ordered MoS0.5Se0.5Te in #160 (-2.4% (0001) biaxial strain) was studied in HSE06, where its calculated Eg equals 1.10 eV.
Within PBEsol, NaPt3B in #191 is found to have a heat of formation of -0.42 eV/atom.
CdZn2S3 in #119 (+2.25% (001) biaxial strain) was studied in AM05+U, where its hole effective mass mh* harmonically averaged over directions equals 0.385 m₀.
Within r2SCAN, Ag2AlGaSSe3 in P1 is found to have a heat of formation of -0.68 eV/atom.
Within PET-OMat-S (machine-learned potential), ordered NiMo0.5W0.5Ge2Si2 in #21 (remark: without LO-TO splitting) is found to have a highest optical phonon frequency at Γ of 342 cm⁻¹.
Within GLLB-SC, MgTiRhIn in #216 is found to have a calculated Eg of 0.77 eV.
Within PBEsol, Pd5Pb7 in #107 (using the Pd5Sn7 cell parameters) is found to have a minimum optical phonon frequency ω_min at the Γ point (imaginary modes negative) of 35.55 cm⁻¹.
Within HSE06, TaNb5S6 in #162 is found to have a speed of sound (longitudinal, polycrystalline) of 6.891 km s⁻¹, a polycrystalline shear wave velocity of 3.946 km s⁻¹ and an elastic Debye temperature θD of 526.7 K.
Within rVV10, ordered In0.5Ga0.5SeI in #8 is found to have a bulk elastic modulus of 18 GPa.
PbGa2S2Se2 in Cccm was studied in PBEsol, where its bulk elastic modulus equals 40 GPa.
TiGaSb in P4/nmm was studied in PBEsol, where its intrinsic resistivity at 300 K equals 46.9 μΩ cm.
Within r2SCAN, ordered Ga0.25Sc0.25In0.5N in #65 is found to have a calculated minimum direct energy gap of 1.316 eV.
Ag3NbS2TeSe in #8 (-1% (001) biaxial strain) was studied in PBEsol, where its minimum optical phonon frequency ω_min at the Γ point (imaginary modes negative) equals 43.73 cm⁻¹, its average high-frequency dielectric constant equals 6.418 and its long-wavelength index of refraction (isotropic average) equals 2.533.
BiSb3S4Te2 in Cm (+2% uniaxial strain along [010]) was studied in MS0, where its calculated Eg equals 0.64 eV.
Within PBEsol, full-Heusler TaRu2Al is found to have an average volume per atom of 14.4 Å3/atom.
Within PBEsol+SOC, LuCo4Ga in F-43m is found to have a calculated Eg of 0.00 eV.
Within PBEsol+DMFT, MnIn2S2Se2 in #1 (using the MnGa2S2Se2 cell parameters) is found to have a largest lasting magnetic moment of any d shell in the paramagnetic regime of 4.748 μB and a max. instantaneous d moment of 4.775 μB.
Within PET-MAD-S 1.6+D3(BJ) (machine-learned potential), Ag4HF3 in Pm-3m (remark: without LO-TO splitting) is found to have a highest optical phonon frequency at Γ of 272 cm⁻¹.
TiS2 in #14 was studied in r2SCAN, where its average volume per atom equals 17.9 Å3/atom. When TiS2 (C2/m) is measured, the volume is 39.12 Å³/atom (diffraction).
TiAgIn in #194 was studied in HSE06, where its calculated Eg equals 0.00 eV.
CaPb2Br6 in #166 was studied in r2SCAN+rVV10, where its minimum optical phonon frequency ω_min at the Γ point (imaginary modes negative) equals 14.90 cm⁻¹.
Cu4TiTe4 in #121 was studied in PET-OMat-S (machine-learned potential), where its C44 equals 28.35 GPa, its Poisson's ratio (Voigt–Reuss–Hill average) equals 0.297, its speed of sound (longitudinal, polycrystalline) equals 3.696 km s⁻¹, its polycrystalline shear wave velocity equals 1.984 km s⁻¹ and its elastic Debye temperature θD equals 228.2 K.
RuPt2AuAl2 in #115 was studied in HSE06, where its minimum optical phonon frequency ω_min at the Γ point (imaginary modes negative) equals 86.91 cm⁻¹.
Within PET-MAD-S 1.6 (machine-learned potential), TaNbCuAl3 in #160 (uniaxial strain ε = +1% along [1-100]) is found to have a minimum optical phonon frequency ω_min at the Γ point (imaginary modes negative) of 113.5 cm⁻¹.